Relaxed structures from a DFT study of interstitial Pd in PbSe (Fm-3m)

They can include metastable forms and reference structures, such as a clean host or a free molecule. Learned potentials proposed many of the starting structures, and made any amorphous part.

A periodic cell (Pb27PdSe27, charge +2), relaxed in r2SCAN+rVV10 with forces of up to 0.19 eV/Å left:
55
Lattice="9.2109 0 -9.2109 0 9.2109 -9.2109 9.2109 9.2109 0" pbc="T T T"
Se 12.151 12.401 -15.486
Pb 9.187 6.195 -15.361
Se 9.203 9.241 -15.342
Se 15.276 15.352 -15.266
Pb 15.329 18.368 -15.348
Pd 13.823 13.234 -13.808
Se 12.37 15.35 -12.359
Se 9.296 6.148 -12.285
Pb 9.182 9.157 -12.292
Se 12.298 9.177 -12.287
Se 6.152 9.31 -12.268
Pb 6.152 12.274 -12.269
Se 9.213 12.312 -12.283
Pb 12.285 18.367 -12.306
Pb 6.222 6.257 -12.201
Pb 12.076 12.032 -12.088
Se 15.497 12.407 -12.134
Se 12.294 6.14 -9.285
Se 9.215 3.107 -9.207
Pb 3.063 6.19 -9.234
Pb 9.214 6.164 -9.209
Pb 15.366 6.193 -9.18
Se 3.082 9.235 -9.223
Pb 6.132 9.156 -9.239
Se 9.219 9.249 -9.205
Pb 12.262 9.152 -9.209
Se 15.354 9.239 -9.187
Pb 18.408 9.218 -9.227
Se 6.138 12.307 -9.206
Pb 9.205 12.297 -9.217
Se 12.293 12.305 -9.213
Se 9.215 15.371 -9.206
Pb 6.143 3.074 -9.147
Se 6.138 6.143 -9.129
Pb 6.333 12.028 -6.342
Pb 9.142 3.077 -6.16
Se 3.018 6.178 -6.192
Pb 12.203 6.244 -6.218
Pb 3.022 9.205 -6.191
Pb 9.213 9.156 -6.16
Pb 12.254 12.272 -6.17
Se 6.07 3.115 -6.067
Pb 6.109 6.128 -6.11
Se 9.136 6.145 -6.13
Se 6.137 9.176 -6.126
Se 12.28 9.301 -6.144
Se 9.21 12.312 -6.132
Pb 0.062 3.08 -3.072
Se 3.145 3.114 -3.143
Pb 3.106 6.128 -3.096
Pb 9.24 6.198 -3.053
Se 9.237 9.245 -3.07
Se 6.204 6.182 -3.008
Pb 6.17 9.212 -3.043
Pb 3.05 3.072 -0.072

A periodic cell (Pb27PdSe27), relaxed in r2SCAN+rVV10 with forces of up to 0.14 eV/Å left:
55
Lattice="9.2109 0 -9.2109 0 9.2109 -9.2109 9.2109 9.2109 0" pbc="T T T"
Se 9.212 9.204 -15.353
Pb 12.282 9.217 -15.353
Pb 9.22 12.274 -15.353
Se 12.277 12.254 -15.361
Se 15.36 15.355 -15.357
Pb 15.352 18.416 -15.354
Pd 13.797 13.83 -13.808
Se 9.261 6.141 -12.282
Se 12.277 9.145 -12.279
Pb 9.214 9.212 -12.29
Pb 15.354 9.22 -12.279
Se 6.144 9.274 -12.28
Se 9.151 12.274 -12.29
Se 15.359 12.258 -12.279
Pb 9.206 15.353 -12.272
Se 12.274 15.367 -12.268
Pb 6.247 6.262 -12.178
Pb 12.17 12.174 -12.168
Se 12.281 6.141 -9.263
Se 6.136 12.272 -9.27
Pb 9.213 0.005 -9.211
Se 9.21 3.072 -9.212
Se 6.142 6.139 -9.165
Pb 9.211 6.13 -9.211
Se 3.07 9.205 -9.212
Pb 6.133 9.211 -9.208
Se 9.212 9.21 -9.212
Pb 12.286 9.21 -9.214
Se 15.357 9.206 -9.214
Pb 3.073 12.277 -9.205
Pb 9.211 12.281 -9.209
Pb 15.353 12.275 -9.219
Pb 12.272 15.349 -9.208
Pb 6.151 15.352 -9.216
Se 9.211 15.362 -9.212
Se 12.287 12.272 -9.148
Pb 12.171 6.256 -6.252
Se 6.169 3.031 -6.167
Se 3.054 6.163 -6.159
Pb 6.245 12.18 -6.24
Pb 9.212 15.349 -6.151
Pb 3.096 3.1 -6.116
Pb 6.124 6.109 -6.126
Se 9.162 6.139 -6.143
Se 6.146 9.144 -6.147
Pb 9.208 9.211 -6.137
Se 12.281 9.271 -6.145
Se 9.276 12.272 -6.138
Pb 6.12 3.104 -3.091
Pb 3.085 6.111 -3.088
Se 6.157 6.163 -3.054
Se 9.212 9.207 -3.068
Pb 12.28 9.211 -3.073
Pb 9.206 12.276 -3.07
Se 3.047 3.035 -3.047

A periodic cell (Pb27PdSe27, charge +1, atomic moments summing to 0.8 μB), relaxed in r2SCAN+rVV10:
55
Lattice="9.2109 0 -9.2109 0 9.2109 -9.2109 9.2109 9.2109 0" pbc="T T T"
Se 12.183 12.323 -15.451
Pb 9.196 6.176 -15.367
Pb 15.337 18.383 -15.367
Se 9.213 9.236 -15.339
Se 15.321 15.35 -15.305
Pd 13.828 13.376 -13.805
Se 9.276 6.162 -12.278
Pb 9.177 9.183 -12.298
Se 12.3 9.162 -12.279
Pb 15.356 9.215 -12.277
Se 6.15 9.282 -12.273
Se 9.174 12.312 -12.279
Se 12.33 15.351 -12.313
Pb 12.265 18.385 -12.295
Pb 6.209 6.233 -12.214
Se 15.471 12.326 -12.162
Pb 12.088 12.079 -12.099
Se 12.294 6.155 -9.261
Pb 6.139 3.081 -9.175
Se 9.219 3.105 -9.204
Pb 3.055 6.176 -9.226
Pb 9.206 6.154 -9.217
Pb 15.356 6.177 -9.212
Se 3.084 9.233 -9.21
Pb 6.123 9.181 -9.244
Se 9.222 9.246 -9.2
Pb 12.265 9.176 -9.207
Se 15.361 9.236 -9.191
Pb 18.406 9.228 -9.229
Se 6.143 12.308 -9.247
Pb 9.201 12.302 -9.22
Se 12.292 12.305 -9.168
Se 9.22 15.383 -9.203
Se 6.146 6.159 -9.148
Pb 6.325 12.079 -6.333
Pb 9.17 3.083 -6.156
Se 3.041 6.168 -6.17
Pb 12.207 6.219 -6.216
Pb 3.04 9.21 -6.174
Pb 9.215 9.179 -6.157
Pb 3.074 3.074 -6.137
Se 6.117 3.078 -6.105
Pb 6.112 6.112 -6.126
Se 9.161 6.159 -6.129
Se 6.145 9.162 -6.125
Se 12.289 9.275 -6.133
Se 9.255 12.31 -6.132
Pb 0.037 3.083 -3.072
Se 3.107 3.078 -3.095
Pb 6.119 3.076 -3.09
Pb 3.087 6.111 -3.097
Pb 9.212 6.179 -3.064
Se 9.233 9.239 -3.064
Se 6.185 6.174 -3.028
Pb 3.056 3.082 -0.042

A periodic cell (Pb27PdSe27, charge +2), relaxed in r2SCAN+rVV10 with forces of up to 0.15 eV/Å left:
55
Lattice="9.2109 0 -9.2109 0 9.2109 -9.2109 9.2109 9.2109 0" pbc="T T T"
Se 12.211 12.32 -15.421
Pb 15.408 12.465 -15.415
Pb 18.367 15.376 -15.352
Se 9.129 9.236 -15.328
Se 15.323 15.43 -15.314
Pd 13.615 10.845 -13.775
Pb 9.216 3.085 -12.263
Se 9.211 6.136 -12.265
Pb 12.259 6.125 -12.281
Pb 6.151 6.151 -12.251
Se 12.281 9.089 -12.252
Pb 9.192 9.187 -12.276
Se 9.204 12.245 -12.275
Se 15.341 12.184 -12.256
Se 12.286 15.421 -12.277
Se 6.148 9.177 -12.223
Pb 6.165 12.305 -12.238
Pb 12.136 12.531 -12.12
Se 3.069 9.236 -9.258
Pb 6.152 3.099 -9.154
Se 9.196 3.053 -9.199
Pb 12.264 3.114 -9.22
Se 6.123 6.147 -9.178
Pb 3.041 6.177 -9.2
Pb 9.182 6.155 -9.211
Se 12.268 6.154 -9.204
Pb 15.325 6.161 -9.195
Pb 6.116 9.197 -9.211
Se 9.205 9.213 -9.191
Pb 12.228 9.189 -9.238
Pb 18.356 9.206 -9.23
Se 6.119 12.264 -9.222
Pb 9.186 12.296 -9.187
Se 12.274 12.26 -9.198
Se 9.199 15.342 -9.191
Se 15.333 9.228 -9.119
Pb 2.874 9.1 -6.293
Pb 12.218 6.172 -6.176
Pb 9.131 9.206 -6.17
Pb 12.237 12.33 -6.151
Se 6.099 3.065 -6.113
Pb 9.164 3.11 -6.141
Se 3.046 6.145 -6.134
Pb 6.1 6.16 -6.132
Se 9.185 6.154 -6.12
Pb 15.259 9.244 -6.124
Se 12.216 9.272 -6.129
Se 9.213 12.274 -6.119
Se 6.063 9.214 -6.043
Se 3.08 2.999 -3.105
Pb 9.176 6.167 -3.069
Se 9.267 9.216 -3.063
Pb 12.273 9.221 -3.106
Se 6.144 6.068 -3.042
Pb 6.212 9.088 -2.952

A periodic cell (Pb27PdSe27, charge +2), relaxed in r2SCAN+rVV10 with forces of up to 0.18 eV/Å left:
55
Lattice="9.2109 0 -9.2109 0 9.2109 -9.2109 9.2109 9.2109 0" pbc="T T T"
Se 15.379 15.33 -15.391
Pb 9.27 6.131 -15.255
Pb 6.147 9.188 -15.319
Se 9.215 9.176 -15.329
Pb 9.211 12.215 -15.339
Se 12.293 12.281 -15.334
Pb 12.362 15.343 -15.247
Pb 9.212 9.182 -12.273
Se 12.277 9.181 -12.256
Se 6.135 9.272 -12.273
Pb 12.242 12.239 -12.311
Se 9.22 12.256 -12.266
Se 12.223 15.327 -12.255
Pb 15.289 15.439 -12.325
Pb 12.273 18.405 -12.263
Se 9.16 6.11 -12.201
Se 15.391 12.39 -12.229
Pb 9.213 15.302 -12.199
Pd 7.796 4.641 -10.348
Se 9.306 2.924 -9.15
Se 12.349 6.106 -9.202
Se 6.088 6.241 -9.197
Se 15.368 9.12 -9.208
Se 3.084 9.186 -9.19
Pb 6.14 9.231 -9.19
Se 9.224 9.182 -9.185
Pb 12.312 9.2 -9.195
Pb 3.088 12.224 -9.215
Pb 9.208 12.208 -9.205
Se 6.175 12.327 -9.209
Se 12.24 12.291 -9.197
Pb 6.19 15.331 -9.18
Pb 9.238 18.354 -9.182
Pb 3.106 6.144 -9.146
Pb 15.208 12.06 -9.099
Se 9.195 15.224 -9.15
Pb 9.467 6.322 -8.948
Se 9.212 12.275 -6.171
Se 6.168 3.089 -6.128
Se 3.073 6.125 -6.125
Pb 6.157 6.146 -6.103
Se 9.218 6.103 -6.063
Pb 3.083 9.192 -6.119
Se 6.149 9.195 -6.133
Pb 9.219 9.206 -6.071
Se 12.283 9.198 -6.126
Pb 6.121 12.257 -6.147
Pb 12.264 12.254 -6.125
Pb 6.104 3.041 -3.089
Se 6.12 6.182 -3.058
Pb 6.122 9.208 -3.085
Pb 9.259 12.12 -3.12
Se 3.105 3.072 -3.047
Pb 3.099 6.127 -3.042
Se 9.196 9.114 -3.046

A periodic cell (Pb27PdSe27, charge +1, atomic moments summing to 0.8 μB), relaxed in r2SCAN+rVV10:
55
Lattice="9.2109 0 -9.2109 0 9.2109 -9.2109 9.2109 9.2109 0" pbc="T T T"
Pb 9.261 9.234 -18.368
Se 9.189 9.212 -15.358
Se 12.316 12.297 -15.379
Pb 9.245 6.174 -15.295
Pb 6.179 9.218 -15.289
Pb 12.327 9.244 -15.295
Pb 15.416 12.319 -15.315
Se 15.343 15.347 -15.349
Pb 12.312 15.388 -15.302
Pb 9.381 12.183 -15.163
Se 9.176 6.151 -12.311
Se 6.106 9.201 -12.292
Se 12.25 9.2 -12.294
Se 15.311 12.279 -12.339
Se 12.256 15.339 -12.291
Pb 9.258 3.09 -12.222
Pb 6.17 6.15 -12.248
Pb 12.304 6.154 -12.234
Pb 3.11 9.224 -12.226
Pb 9.256 9.244 -12.213
Pb 15.4 9.228 -12.222
Pb 6.162 12.27 -12.232
Se 9.17 12.303 -12.229
Pb 12.325 12.291 -12.223
Pb 9.248 15.393 -12.232
Pb 9.352 6.307 -9.258
Pb 15.282 12.142 -9.265
Se 9.158 3.061 -9.214
Se 6.118 6.065 -9.223
Se 12.315 6.124 -9.219
Pb 3.085 6.153 -9.175
Se 15.321 9.12 -9.227
Se 3.04 9.206 -9.225
Pb 6.173 9.207 -9.164
Se 9.175 9.293 -9.211
Se 6.089 12.231 -9.24
Pb 3.11 12.272 -9.178
Se 12.205 12.282 -9.233
Pb 6.181 15.336 -9.158
Se 9.201 15.373 -9.204
Pb 12.324 9.221 -9.149
Pb 9.225 12.332 -9.132
Pd 7.702 4.655 -7.555
Se 6.094 3.017 -6.164
Se 3.024 6.139 -6.157
Se 12.261 9.222 -6.159
Se 6.12 9.286 -6.157
Pb 3.106 3.077 -6.078
Se 9.241 6.238 -6.103
Pb 9.276 9.273 -6.063
Se 9.2 12.337 -6.126
Pb 6.042 6.332 -5.968
Se 3.033 3.065 -3.087
Se 9.174 9.229 -3.069
Se 6.115 6.122 -3.027

A periodic cell (Pb27PdSe27), relaxed in r2SCAN+rVV10:
55
Lattice="9.2109 0 -9.2109 0 9.2109 -9.2109 9.2109 9.2109 0" pbc="T T T"
Pb 9.267 9.284 -18.371
Pb 12.335 12.313 -18.358
Pb 15.421 15.401 -18.354
Se 9.185 9.217 -15.401
Se 12.256 12.296 -15.39
Se 15.328 15.364 -15.373
Pb 9.281 6.199 -15.253
Pb 6.2 9.235 -15.289
Pb 12.349 9.238 -15.29
Pb 9.294 12.306 -15.307
Pb 15.41 12.316 -15.281
Pb 12.361 15.394 -15.291
Se 9.215 12.331 -12.364
Se 9.196 6.12 -12.304
Se 6.116 9.219 -12.315
Pb 9.342 9.19 -12.285
Se 12.319 9.217 -12.308
Se 15.331 12.327 -12.312
Se 12.271 15.365 -12.315
Pb 9.292 3.093 -12.205
Pb 6.217 6.187 -12.224
Pb 12.364 6.176 -12.212
Pb 3.147 9.235 -12.246
Pb 15.441 9.273 -12.197
Pb 12.369 12.311 -12.243
Pb 9.29 15.397 -12.223
Pd 7.945 11.004 -10.472
Se 12.382 12.281 -9.267
Se 9.211 3.091 -9.222
Se 6.128 6.116 -9.233
Se 12.267 6.15 -9.242
Pb 3.185 6.192 -9.157
Se 9.235 9.123 -9.197
Se 3.028 9.216 -9.247
Pb 12.352 9.231 -9.164
Se 15.326 9.205 -9.215
Se 6.066 12.335 -9.214
Se 9.195 15.475 -9.238
Pb 6.235 3.089 -9.145
Pb 9.294 6.152 -9.144
Pb 6.148 9.188 -9.086
Pb 9.522 12.567 -8.925
Se 6.113 3.082 -6.187
Se 3.049 6.149 -6.175
Se 9.189 6.147 -6.162
Se 12.26 9.225 -6.173
Pb 3.174 3.089 -6.053
Pb 6.223 6.176 -6.068
Se 6.123 9.219 -6.111
Pb 9.275 9.236 -6.087
Se 9.169 12.287 -6.063
Se 3.036 3.082 -3.111
Pb 6.157 3.174 -3.069
Se 6.126 6.215 -3.094
Se 9.215 9.206 -3.099

A periodic cell (Pb27PdSe27), relaxed in r2SCAN+rVV10:
55
Lattice="9.2109 0 -9.2109 0 9.2109 -9.2109 9.2109 9.2109 0" pbc="T T T"
Pb 9.222 12.264 -15.373
Se 12.308 12.268 -15.359
Pb 6.188 9.204 -15.341
Se 9.23 9.206 -15.341
Se 15.4 15.349 -15.326
Se 12.275 9.338 -12.407
Se 9.193 6.112 -12.269
Se 6.174 9.23 -12.298
Pb 9.244 9.183 -12.268
Pb 15.357 9.202 -12.264
Pb 6.147 12.26 -12.295
Se 9.234 12.26 -12.281
Pb 12.279 12.311 -12.318
Se 15.377 12.298 -12.284
Se 12.322 15.349 -12.284
Pb 15.301 15.337 -12.326
Pb 3.087 9.162 -12.244
Pd 13.138 7.64 -10.769
Pb 9.197 6.147 -9.267
Pb 12.233 15.391 -9.288
Pb 9.19 0.019 -9.2
Pb 6.163 3.081 -9.231
Se 9.237 3.079 -9.204
Se 6.192 6.123 -9.188
Se 3.085 9.197 -9.213
Pb 6.126 9.204 -9.208
Se 9.198 9.22 -9.203
Se 15.385 9.223 -9.203
Pb 3.072 12.221 -9.231
Se 6.163 12.247 -9.21
Pb 9.172 12.314 -9.233
Se 12.302 12.368 -9.217
Se 9.246 15.357 -9.199
Se 12.293 5.974 -9.097
Pb 12.14 9.431 -8.979
Se 3.126 6.129 -6.252
Pb 6.137 6.13 -6.211
Pb 3.109 9.203 -6.179
Se 6.171 9.215 -6.162
Pb 6.14 12.271 -6.161
Pb 12.291 12.272 -6.164
Pb 9.147 15.352 -6.222
Se 6.171 3.067 -6.138
Se 9.25 6.128 -6.125
Pb 12.25 6.128 -6.136
Pb 9.198 9.206 -6.096
Se 9.243 12.278 -6.133
Se 12.305 9.197 -6.046
Pb 2.863 5.898 -3.351
Se 3.093 2.976 -3.076
Se 6.181 6.137 -3.064
Pb 9.138 6.114 -3.125
Se 9.241 9.193 -3.059
Pb 9.168 12.229 -3.079
Pb 6.101 6.129 -0.038

A periodic cell (Pb27PdSe27, charge +2), relaxed in r2SCAN+rVV10 with forces of up to 0.22 eV/Å left:
55
Lattice="9.2109 0 -9.2109 0 9.2109 -9.2109 9.2109 9.2109 0" pbc="T T T"
Pb 9.274 6.33 -15.451
Pb 12.234 9.236 -15.35
Se 15.286 15.296 -15.433
Se 9.191 9.293 -15.305
Se 12.201 12.292 -15.324
Pd 16.748 14.082 -13.66
Se 6.154 9.24 -12.275
Pb 9.228 9.218 -12.254
Se 12.289 9.196 -12.254
Pb 15.326 9.198 -12.292
Pb 12.28 12.23 -12.266
Se 15.38 12.162 -12.28
Se 12.276 15.321 -12.265
Pb 9.202 15.361 -12.258
Se 9.291 6.079 -12.196
Se 9.238 12.271 -12.193
Pb 5.927 6.4 -12.096
Se 6.147 12.285 -9.262
Pb 9.185 0.022 -9.191
Pb 12.244 3.058 -9.202
Se 6.154 6.107 -9.221
Se 12.285 6.121 -9.195
Pb 9.219 6.164 -9.164
Se 3.067 9.195 -9.183
Pb 6.116 9.249 -9.185
Se 9.21 9.216 -9.173
Pb 12.254 9.214 -9.21
Se 15.352 9.194 -9.209
Pb 15.312 12.234 -9.239
Pb 9.197 12.256 -9.194
Se 12.284 12.274 -9.19
Se 9.2 15.345 -9.222
Pb 12.237 15.347 -9.183
Se 9.202 3.095 -9.107
Pb 6.085 6.155 -6.172
Pb 12.216 6.159 -6.173
Pb 15.295 9.227 -6.186
Pb 5.995 12.17 -6.245
Pb 12.227 12.262 -6.154
Se 6.069 3.069 -6.144
Pb 9.143 3.102 -6.116
Se 3.085 6.126 -6.108
Se 9.176 6.157 -6.086
Se 6.124 9.149 -6.136
Pb 9.168 9.239 -6.135
Se 12.261 9.209 -6.112
Se 9.109 12.343 -5.995
Se 3.14 3.078 -3.058
Pb 6.142 3.057 -3.101
Se 6.188 6.045 -3.118
Pb 3.082 6.141 -3.073
Pb 12.231 9.255 -3.072
Se 9.219 9.137 -3.032
Pb 0.078 2.938 -2.942
Pb 6.115 6.147 -0.04

A periodic cell (Pb27PdSe27, charge +1, atomic moments summing to 0.8 μB), relaxed in r2SCAN+rVV10:
55
Lattice="9.2109 0 -9.2109 0 9.2109 -9.2109 9.2109 9.2109 0" pbc="T T T"
Se 12.241 12.271 -15.397
Pb 18.381 15.367 -15.388
Se 9.236 9.223 -15.312
Se 15.36 15.372 -15.283
Pd 13.832 13.591 -13.797
Pb 9.164 9.198 -12.323
Se 12.324 9.156 -12.262
Pb 15.33 9.216 -12.303
Se 9.19 12.311 -12.257
Se 12.349 15.377 -12.274
Se 9.298 6.154 -12.246
Pb 6.215 6.282 -12.204
Se 6.181 9.301 -12.243
Pb 12.11 12.092 -12.163
Se 15.446 12.325 -12.188
Pb 6.098 9.197 -9.255
Pb 18.38 9.213 -9.251
Pb 12.244 15.365 -9.251
Se 9.246 3.099 -9.179
Pb 9.184 6.146 -9.236
Se 12.325 6.143 -9.244
Pb 15.336 6.166 -9.232
Se 3.112 9.22 -9.19
Se 9.25 9.238 -9.175
Pb 12.237 9.176 -9.249
Se 15.388 9.227 -9.172
Se 6.168 12.307 -9.233
Pb 9.183 12.286 -9.236
Se 12.319 12.297 -9.17
Pb 15.333 12.281 -9.203
Se 9.249 15.373 -9.176
Se 6.179 6.15 -9.126
Pb 12.161 6.221 -6.26
Pb 6.258 12.09 -6.309
Pb 9.171 3.064 -6.174
Pb 3.011 9.182 -6.2
Pb 9.172 9.179 -6.184
Pb 15.307 9.193 -6.18
Pb 12.248 12.273 -6.175
Se 6.147 3.076 -6.102
Se 3.066 6.139 -6.146
Pb 6.083 6.111 -6.146
Se 9.181 6.146 -6.099
Se 6.164 9.153 -6.101
Se 12.305 9.257 -6.121
Se 9.258 12.301 -6.106
Se 3.11 3.079 -3.069
Pb 6.111 3.087 -3.099
Pb 3.066 6.113 -3.125
Pb 9.19 6.17 -3.084
Pb 12.241 9.194 -3.115
Pb 9.218 12.285 -3.088
Se 6.205 6.177 -3.007
Se 9.253 9.232 -3.037
Pb 3.037 3.061 -0.042

A periodic cell (Pb27PdSe27, charge +1, atomic moments summing to 0.8 μB), relaxed in r2SCAN+rVV10 with forces of up to 0.13 eV/Å left:
55
Lattice="9.2109 0 -9.2109 0 9.2109 -9.2109 9.2109 9.2109 0" pbc="T T T"
Pb 9.227 9.219 -18.409
Pb 9.228 6.192 -15.357
Se 12.256 12.268 -15.352
Se 9.172 9.223 -15.321
Se 15.362 15.421 -15.317
Pd 14.08 10.897 -13.889
Pb 9.219 3.096 -12.26
Pb 6.13 6.179 -12.262
Se 9.231 6.161 -12.258
Pb 12.266 6.174 -12.289
Pb 9.225 9.22 -12.257
Se 12.356 9.277 -12.315
Se 9.171 12.296 -12.263
Se 12.302 15.444 -12.272
Se 6.199 9.24 -12.239
Se 15.405 12.338 -12.173
Pb 12.195 12.422 -12.222
Se 3.087 9.232 -9.251
Pb 6.119 3.091 -9.179
Se 9.217 3.075 -9.183
Pb 12.247 3.1 -9.238
Se 6.157 6.158 -9.181
Pb 9.2 6.161 -9.21
Se 12.305 6.162 -9.192
Pb 15.34 6.185 -9.225
Pb 6.151 9.204 -9.196
Se 9.224 9.222 -9.191
Pb 12.267 9.226 -9.214
Se 6.152 12.286 -9.231
Pb 9.234 12.298 -9.236
Se 12.3 12.296 -9.158
Se 9.227 15.358 -9.188
Pb 12.264 15.377 -9.237
Se 15.362 9.233 -9.127
Pb 6.326 12.535 -6.337
Pb 12.251 6.172 -6.164
Pb 2.991 9.143 -6.23
Se 12.284 9.205 -6.165
Pb 12.281 12.291 -6.157
Pb 6.126 0.027 -6.109
Se 6.144 3.038 -6.092
Pb 9.207 3.092 -6.133
Se 3.08 6.099 -6.124
Pb 6.132 6.134 -6.141
Se 9.223 6.145 -6.111
Se 6.165 9.112 -6.143
Pb 9.217 9.206 -6.143
Se 9.239 12.273 -6.11
Pb 3.097 0.048 -3.097
Se 3.074 3.123 -3.051
Pb 6.127 3.084 -3.074
Pb 9.215 6.157 -3.071
Se 6.161 6.097 -3.033
Se 9.282 9.238 -3.048
Pb 6.274 9.083 -2.934

A periodic cell (Pb27PdSe27), relaxed in r2SCAN+rVV10:
55
Lattice="9.2109 0 -9.2109 0 9.2109 -9.2109 9.2109 9.2109 0" pbc="T T T"
Pb 15.063 12.54 -15.665
Se 9.271 9.206 -15.346
Se 12.204 12.293 -15.296
Se 15.402 15.452 -15.332
Pb 9.158 9.243 -12.365
Pb 9.237 3.145 -12.286
Se 9.267 6.207 -12.258
Se 6.182 9.191 -12.256
Se 12.295 9.22 -12.255
Pb 15.265 9.155 -12.296
Pb 12.232 12.281 -12.331
Se 12.337 15.362 -12.252
Pb 15.312 15.359 -12.348
Se 9.277 12.323 -12.247
Se 15.392 12.321 -12.203
Pb 9.163 6.154 -9.284
Pb 6.117 9.201 -9.28
Pb 12.247 9.203 -9.28
Se 6.23 12.291 -9.315
Pb 9.194 12.291 -9.29
Pb 15.304 12.274 -9.259
Pb 12.244 15.364 -9.279
Se 9.282 3.088 -9.163
Se 6.201 6.152 -9.194
Se 12.346 6.156 -9.181
Se 3.133 9.235 -9.184
Se 9.272 9.228 -9.233
Se 15.416 9.218 -9.163
Se 12.347 12.301 -9.18
Se 9.277 15.369 -9.193
Pb 9.233 9.159 -6.264
Pb 9.145 3.062 -6.204
Pb 6.093 6.124 -6.216
Pb 12.197 6.166 -6.205
Se 6.155 9.121 -6.159
Pb 3.033 9.207 -6.191
Pb 15.324 9.251 -6.196
Pb 12.265 12.28 -6.217
Pb 9.169 15.371 -6.213
Se 6.174 3.081 -6.137
Se 9.259 6.117 -6.119
Se 3.119 6.155 -6.114
Se 12.36 9.22 -6.111
Se 9.325 12.339 -6.138
Pd 7.444 11.009 -4.896
Pb 6.103 3.045 -3.165
Pb 3.025 6.148 -3.148
Se 6.194 6.104 -3.057
Pb 9.174 6.15 -3.136
Pb 12.243 9.199 -3.122
Se 3.149 3.082 -3.033
Se 9.284 9.216 -3.031
Pb 3.005 3.069 -0.095
Pb 6.107 6.167 -0.111
Pb 9.188 9.204 -0.07

A periodic cell (Pb27PdSe27), relaxed in r2SCAN+rVV10:
55
Lattice="9.2109 0 -9.2109 0 9.2109 -9.2109 9.2109 9.2109 0" pbc="T T T"
Se 9.165 9.182 -15.401
Se 12.219 12.291 -15.378
Se 15.339 15.413 -15.405
Pb 6.209 9.236 -15.327
Pb 9.276 12.279 -15.31
Pb 12.36 15.363 -15.302
Pb 12.287 9.142 -15.231
Pb 15.598 12.473 -15.138
Se 6.121 9.189 -12.364
Se 9.197 6.123 -12.334
Se 12.271 9.194 -12.251
Pb 6.229 12.287 -12.264
Se 9.196 12.266 -12.337
Se 12.263 15.335 -12.319
Pb 6.22 6.155 -12.223
Pb 3.141 9.212 -12.23
Pb 9.297 9.209 -12.243
Pb 12.348 12.295 -12.224
Se 15.317 12.258 -12.233
Pb 9.29 15.369 -12.242
Se 9.171 3.066 -9.276
Se 6.133 6.089 -9.254
Se 12.273 6.217 -9.255
Pb 6.315 9.141 -9.264
Se 3.058 9.216 -9.259
Se 9.275 9.205 -9.259
Se 15.369 9.191 -9.263
Se 6.152 12.325 -9.319
Se 12.263 12.318 -9.266
Se 9.202 15.345 -9.265
Pb 6.216 3.064 -9.159
Pb 12.28 3.199 -9.244
Pb 3.147 6.178 -9.164
Pb 9.302 6.161 -9.162
Pb 0.088 9.218 -9.177
Pb 9.3 12.303 -9.184
Pb 6.226 15.38 -9.174
Pb 12.387 9.263 -9.136
Pd 4.818 10.897 -7.55
Se 6.142 3.051 -6.178
Se 3.059 6.073 -6.182
Se 9.198 6.115 -6.192
Se 6.16 9.1 -6.152
Se 12.259 9.168 -6.153
Se 9.29 12.254 -6.206
Pb 3.166 3.054 -6.104
Pb 6.226 6.119 -6.089
Pb 0.102 6.154 -6.104
Pb 9.291 9.203 -6.105
Se 3.042 3.053 -3.14
Se 6.123 6.122 -3.114
Se 9.197 9.202 -3.121
Pb 0.091 3.072 -3.017
Pb 3.161 6.159 -3.021
Pb 6.214 9.206 -3.031

A periodic cell (Pb27PdSe27, charge +1, atomic moments summing to 0.8 μB), relaxed in r2SCAN+rVV10 with forces of up to 0.10 eV/Å left:
55
Lattice="9.2109 0 -9.2109 0 9.2109 -9.2109 9.2109 9.2109 0" pbc="T T T"
Pb 9.207 6.156 -15.362
Se 9.208 9.209 -15.351
Se 12.256 12.281 -15.384
Se 15.346 15.381 -15.345
Pd 13.803 13.774 -13.807
Se 9.263 6.133 -12.281
Se 12.291 9.148 -12.29
Pb 9.212 9.197 -12.284
Se 6.145 9.258 -12.278
Se 9.175 12.295 -12.29
Se 12.28 15.395 -12.284
Pb 6.263 6.27 -12.161
Pb 12.164 12.115 -12.165
Se 15.384 12.28 -12.249
Se 12.285 6.127 -9.268
Pb 6.155 3.053 -9.199
Se 9.213 3.087 -9.212
Se 6.144 6.13 -9.159
Pb 9.213 6.148 -9.211
Pb 3.061 6.16 -9.216
Pb 15.361 6.16 -9.207
Se 3.073 9.208 -9.217
Pb 6.14 9.2 -9.207
Se 9.212 9.218 -9.21
Pb 12.278 9.194 -9.214
Se 15.35 9.209 -9.209
Se 6.133 12.291 -9.247
Pb 9.209 12.271 -9.211
Se 12.289 12.291 -9.174
Se 9.212 15.354 -9.21
Pb 12.159 6.274 -6.265
Pb 9.199 3.057 -6.155
Se 3.05 6.145 -6.161
Pb 3.055 9.206 -6.16
Pb 6.255 12.122 -6.248
Pb 3.071 3.073 -6.141
Se 6.141 3.075 -6.139
Pb 6.116 6.121 -6.12
Se 9.157 6.129 -6.141
Se 6.135 9.145 -6.134
Pb 9.206 9.197 -6.144
Pb 15.354 9.212 -6.148
Se 12.279 9.266 -6.145
Se 9.255 12.291 -6.136
Pb 3.064 0.004 -3.069
Pb 0.012 3.057 -3.06
Se 3.074 3.082 -3.074
Pb 6.142 3.073 -3.069
Pb 3.094 6.123 -3.092
Pb 9.216 6.162 -3.062
Pb 6.157 9.211 -3.057
Se 9.215 9.212 -3.074
Se 6.159 6.14 -3.049
Pb 3.06 3.055 -0.014
Pb 9.209 9.214 -0.005
